PBEsol+DMFT predicts that the (11-20) surface of AuCMn2 in R-3m, rhombohedral (4.3 Å thick film) has a calculated energy band gap of 0.00 eV.
r2SCAN gives the (10-10) surface of MgSnYb in P-62m, hexagonal (6.5 Å thick film) a calculated energy band gap of 0.00 eV.
r2SCAN gives the (001) surface of NiSe in P42/mnm, tetragonal (10.7 Å thick film) a calculated energy band gap of 0.00 eV.
HSE12s predicts that the (100) surface of SbTeSe in C2/m (12.5 Å film) has a calculated energy band gap of 0.00 eV.
HISS+SOC gives the (100) surface of AsF2OSbSr2Ti2 in I4mm, tetragonal (4.0 Å thick film) a calculated energy band gap of 0.75 eV.
r2SCAN gives the (001) surface of V2Se3 in P-1 (7.8 Å film) (remark: not the ground state; doubtful: the gap is so narrow that the bands may be crossed or inverted) a calculated energy band gap of 0.04 eV.
LDA predicts that Ga2IrSr2 in C2/m, monoclinic has a calculated energy band gap of 0.00 eV.
r2SCAN predicts that the (10-10) surface of Sc6SiSn2 in P-62m, hexagonal (6.6 Å thick film) has a calculated energy band gap of 0.00 eV.
PBEsol predicts that a slab model of the (0001) surface of Co3Nb (≈14 Å thick, Co → Rh substitution at the outermost Co sites) has a calculated energy band gap of 0.00 eV.
optB88-vdW gives Al2AsInP2 in Imm2, orthorhombic a calculated energy band gap of 1.43 eV.
PBEsol gives the (110) surface of In4IrSc5 in P4/mmm, tetragonal (6.7 Å thick film) a calculated energy band gap of 0.00 eV.
MS1 predicts that Ir3Se2Te4 in C2/m has a calculated energy band gap of 0.00 eV.
HSE12s gives AlCHf3 in Cmcm, orthorhombic a calculated energy band gap of 0.00 eV.
HSE06 predicts that the (110) surface of Hf2MnRh in Fm-3m, cubic (4.5 Å thick film) has a calculated energy band gap of 0.00 eV.
HSE06 gives Al5Co2Ni in I4mm, tetragonal a calculated energy band gap of 0.00 eV.
HISS gives the (101) surface of powellite (CaMoO4) (14.2 Å thick film) a calculated energy band gap of 5.95 eV. Measurements on bulk CaMoO4 (tetragonal scheelite, I41/a) find a band gap of 4.5 eV (single crystal, optical absorption).